Calculated properties

Crystal	Symmetry	Case	Method	Remark	Result	experiment
BPH₅Br	No. 36	-	r²SCAN+D3(BJ)	-	onset of strong absorption (10 per μm) 5.622 eV; reflectance at 589 nm 8.000 %; refractive index at 589 nm 1.789; extinction coefficient at 589 nm 0.000; refractive index at 193 nm 2.328; extinction coefficient at 193 nm 0.532	-
L11 CuPt	-	-	DFT (PBEsol)	-	bulk modulus 231 GPa	-
Al3B3N3SbP2	P31m	-	PBEsol+D3(BJ)	-	onset of strong absorption (10 per μm) 2.425 eV; reflectance at 589 nm 29.98 %; refractive index at 589 nm 3.416; extinction coefficient at 589 nm 0.125; refractive index at 193 nm 2.749; extinction coefficient at 193 nm 1.909	-
GaZn₃Sr	No. 107	ε_biax = -0.75% in the (110) plane	DFT (r2SCAN)	-	strain normal to the (110) plane 0.721 %	-
PtSn₂VS₈	No. 164	magnetic ordering: ferromagnetic	DFT-LDA	doubtful: it includes the strain energy of another functional's geometry	energy of formation -0.6 eV/atom	-
MgCdSTe	R3m	-	DFT-LDA	doubtful: it includes the strain energy of another functional's geometry	energy of formation -0.8 eV/atom	-
FeScSb	No. 186	-	SevenNet-0 (machine-learned potential)	doubtful: it relaxed to a cell whose proportions differ from the given one's by over 8%	energy of formation -0.5 eV/atom	-
SmSF	No. 166	-	DFT (PBEsol)	-	volume 20 Å³/atom	SmSF (P4/nmm): volume 17.18 Å³/atom (diffraction)
Sc₄YN₅	No. 87	-	DFT (r2SCAN)	-	energy of formation -2.1 eV/atom	-
Zr₄Si₂CN	No. 164	using the Ti₄Si₂CN cell parameters	DFT (PBEsol)	-	elastic constant C33 605.7 GPa; elastic constant C44 263.0 GPa; Poisson's ratio (Hill average) 0.322; longitudinal speed of sound in a polycrystal 8.917 km/s; transverse speed of sound in a polycrystal 4.569 km/s; elastic Debye temperature 660.1 K	-
Al₃Fe₂RhHf₃	No. 189	-	MACE-MPA-0 (machine-learned potential)	-	elastic constant C44 90.17 GPa; Poisson's ratio (Hill average) 0.317; longitudinal speed of sound in a polycrystal 4.589 km/s; transverse speed of sound in a polycrystal 2.376 km/s; elastic Debye temperature 314.2 K	-
Sc6Ga2N	Fm-3m	-	DFT (r2SCAN)	-	Poisson's ratio (Hill average) 0.231; longitudinal speed of sound in a polycrystal 6.189 km/s; transverse speed of sound in a polycrystal 3.662 km/s; elastic Debye temperature 454.4 K	-
Al₂GeS	No. 122	at p = 4 GPa	TASK	-	calculated band gap 1.8 eV	-
Ni₃PdPt	No. 44	-	DFT (PBEsol)	-	density of states within about 0.2 eV of the Fermi level 1.578 states/eV per atom; spin polarisation near the Fermi level -72.10 %; largest spin moment on one atom 0.768 μB	-
CaSrNI	No. 166	-	DFT-LDA	-	volume 23 Å³/atom	-
In₅RuY	No. 123	-	WC	-	density of states within about 0.2 eV of the Fermi level 0.403 states/eV per atom	-
Al₂Ga₂NP₃	No. 8	ε_biax = +2% in the (100) plane	hybrid DFT (HSE06)	-	longest distance from Al to its first shell of neighbours 2.117 Å; strain normal to the (100) plane -0.869 %	-
ordered Sn₂.₅Si₀.₅C₂	No. 160	-	r²SCAN+rVV10	-	volume 17 Å³/atom	-
Ag₂Ir₄MoTi	No. 115	-	SevenNet-0 (machine-learned potential)	-	energy of formation -0.1 eV/atom	-
Ta6CuP2	P-62m	-	hybrid DFT (HSE06)	-	energy of formation -0.4 eV/atom	-
KSnP	P63mc	-	DFT-LDA	-	lowest optical phonon at the zone centre (negative if imaginary) 43.39 cm⁻¹	-
Sb₂GeTe₄	No. 119	-	DFT (r2SCAN)	-	density 6.166 g/cm³; mean distance to the nearest neighbour 3.009 Å; lattice constant a 6.077 Å; lattice constant c 12.06 Å; mean distance from the Sb site to its 6 nearest neighbours 3.045 Å	Sb2GeTe4 (stable, layered, R-3m): density 6.467 g/cm³ (calculated from lattice parameters)
RbTl2TaSe4	I-42m	-	DFT (PBEsol)	-	mean electron mass 1.00 m_e	-
ZrGeO4	Cmmm	-	DFT (PBEsol)	-	hole mass (harmonic mean over directions) 1.691 m_e	-